Formula	Symmetry	Case	Theory	Remark	Result	experiment
BiF3	Pnma	neutral H interstitial, 32-atom cell	HSE06	-	maximum atomic displacement in the host lattice 1.012 Å	-
Au₂Sn₃	R3̄c	-	PET-OMat-S (machine-learned potential)	without LO-TO splitting	highest optical phonon frequency at Γ 156 cm-1	-
Zr₂SSe₃	Pmn2₁	-	HSEsol	-	calculated direct band gap 1.179 eV	-
Ba₂TlPCl₂	P6̄m2	(112̄0) facet, 8.9 Å slab	LAK	-	ionization potential (IP) 2.92 eV	-
Ca3Pd2Au7	C2/m	(100) surface, 13.5 Å film	MS0	-	density of states N(E) averaged over approximately EF ± 0.2 eV 0.384 states/eV per atom	-
ZrNiSi₂	Cmcm	-	PBEsol	without LO-TO splitting	highest optical phonon frequency at Γ 501 cm-1	-
Hf₂Co₃Al	P6₃/mmc	(101̄0) facet, 8.7 Å slab	HSE06	-	spin polarization P close to the Fermi level 12.09 %; highest spin moment of any atom 1.958 μB	-
ZrSn₃Se₈	P2/m	Bi at the Se position (Bi_{Se}) (site 1 of 3), on 1 of 16 sublattice sites	rVV10	-	ΔE_sub 0.54 eV	-
CuSbS₃	C2/m	-	PBEsol	-	formation energy from the elements -0.04 eV/atom	-
La₃Al₂I₂	P1̄	-	PBEsol	-	density of states N(E) averaged over approximately EF ± 0.4 eV 0.657 states/eV per atom	-
Sc₂Co₃Pt	R3̄m	Zn at the Co position (Zn_{Co}), 16.7% Zn doping	HSE06	-	density of states N(E) averaged over approximately EF ± 0.4 eV 0.421 states/eV per atom; spin polarization P close to the Fermi level -3.60 %; cell spin magnetic moment 6.824 μB; highest spin moment of any atom 2.014 μB	-
Ca3PdCu	P21/m	(010) surface, 4.2 Å film	optB88-vdW	-	E_vac − EF 1.99 eV	-
Ca₂BN₂F	Pnma	(001) facet, 5.0 Å slab	WC	-	ionization potential (IP) 3.16 eV	-
SrFeO2Cl	C2/m	-	PBEsol	not the ground state	bulk modulus 61 GPa	-
Sr₃Al₂As₄	C2/c	Cd at the Al position (Cd_{Al}), on 1 of 8 sublattice sites	HSE06	doubtful: it includes the strain energy of another functional's geometry	ΔE_sub 1.67 eV	-
tetragonal strontium titanate	-	neutral interstitial H atom (Hᵢ), supercell size: 40 atoms	PBEsol+U	doubtful	cell spin magnetic moment 0.002 μB; highest spin moment of any atom 0.001 μB	-
IrCo	R3̄m	(0001) facet, 8.3 Å slab	r2SCAN	-	density of states N(E) averaged over approximately EF ± 0.2 eV 0.867 states/eV per atom; spin polarization P close to the Fermi level -47.84 %; highest spin moment of any atom 2.167 μB	-
MnReIr₈	P4/m	-	r2SCAN	-	density of states N(E) averaged over approximately EF ± 0.4 eV 0.787 states/eV per atom; spin polarization P close to the Fermi level 1.41 %; shear modulus (VRH average) 200.2 GPa; Hill-averaged Young's modulus 499.2 GPa; highest spin moment of any atom 3.677 μB; MnIr₄–ReIr₄ mixing energy (I4/m endmembers as reference) -0.580 meV per atom	-
Sc2Se	Pnma	-	HSE12	-	density of states N(E) averaged over approximately EF ± 0.4 eV 0.533 states/eV per atom	-
CaFeOSe	P2₁	neutral Se vacancy (V_{Se}), supercell size: 32 atoms	AM05	-	cell spin magnetic moment 0.000 μB; highest spin moment of any atom 3.218 μB	-
Co2Pt	Pnma	-	MACE-MPA-0 (machine-learned potential)	-	formation energy from the elements -0.07 eV/atom	-
KNa₂P	Pmmn	(100) facet, 19.6 Å slab	r2SCAN+rVV10	-	surface energy per unit area 0.57 J/m^2	-
Pd₂BiTe₃	P3̄m1	-	rev-vdW-DF2	-	density of states N(E) averaged over approximately EF ± 0.4 eV 0.494 states/eV per atom	-
double perovskite Sr₂ScSbO₆	P2₁/c	(010) facet, 11.4 Å slab	HSE06	-	calculated VBM–CBM gap 3.98 eV	-
strontium arsenide	Immm	(100) facet, 9.1 Å slab	HISS	doubtful: it includes the strain energy of another functional's geometry	surface energy per unit area 0.77 J/m^2	-
A15 Mo₃Pt	Pm3̄n	-	GAM	-	mean atomic volume 15.6 Å³/atom	volume = 15.50 Å³/atom (diffraction)
CdCo₂F₆	P3̄1m	Ga at the Co position (Ga_{Co}), on 1 of 6 sublattice sites	BLYP	-	cell spin magnetic moment 14 μB; highest spin moment of any atom 2.562 μB	-
MoCuAl₂	P4/mmm	-	HISS	-	density of states N(E) averaged over approximately EF ± 0.4 eV 0.196 states/eV per atom; spin polarization P close to the Fermi level 33.98 %; highest spin moment of any atom 0.718 μB	-
Ti₂TaSi₆	C222	neutral Ta on the Ti site (Ta_{Ti}), vs. pure elements, 36 atoms/cell	MS2	doubtful: it includes the strain energy of another functional's geometry	E_form 0.08 eV	-
Ag₂Cu₇	I4/mmm	(110) facet, 3.9 Å slab	r2SCAN+SOC	-	calculated VBM–CBM gap 0.00 eV	-
ZrIrSi	Pnma	(100) facet, 6.5 Å slab	HISS+SOC	-	E_vac − EF 4.75 eV	-
GaGe₂Sb	I4̄2d	-	PBEsol	-	bulk modulus 56 GPa	-